Crystal	Space group	Case	observed	Theory	Result
As₂Cd₂Sr	P-3m1	-0.8% uniaxial strain along [0001]	unstrained As2Cd2Sr (P-3m1): a = 4.46, c = 7.42 Å	r²SCAN	lattice parameter along the a axis 4.488 Å; unit-cell parameter c 7.391 Å; crystallographic density Dx 5.955 g/cm3; mean NN distance 2.822 Å; smallest first-neighbour distance of strontium 3.183 Å; distance from Sr to its farthest first-shell neighbor 3.183 Å
C₃Mo₄Ta₂	C2/m	-2.4% biaxial strain in the (001) plane	-	MACE-MPA-0 (machine-learned potential)	E_strain 18.38 meV atom⁻¹; mean in-plane normal stress in the tension-positive convention -9.858 GPa
Bi₂SbZr₃	Cmcm	-	-	HSE12s	calculated bandgap energy 0.00 eV
Hf₂S₅SeSn	P3m1	-1.5% biaxial strain in the (0001) plane	-	rev-vdW-DF2	calculated minimum direct band gap 1.296 eV
BiCl₄Li₂S₂Sb	Amm2	-	-	r2SCAN+D3(BJ)	crystallographic density Dx 4.271 g/cm3; mean NN distance 2.513 Å; lattice parameter along the a axis 9.071 Å; b lattice parameter 3.815 Å; unit-cell parameter c 12.37 Å; ⟨dNN⟩ (Li site, 4-fold coordination) 2.464 Å
Ba₃CaSe₂Te₂	Ima2	-	-	HSE	relative energy E_rel (reference: Cmmm ordering) -37.67 meV atom⁻¹
Pb2ScBiO6	R-3	+0.75% uniaxial strain along [0001]	-	SevenNet-l3i5+D3(BJ) (machine-learned potential)	volume 14.3 Å³ per atom
Ca₂O₄Re	I4/mmm	on the lattice of Ca2MnO4	-	GGA-PBEsol	average DOS within approximately ±0.2 eV of the Fermi level 0.224 states/eV per atom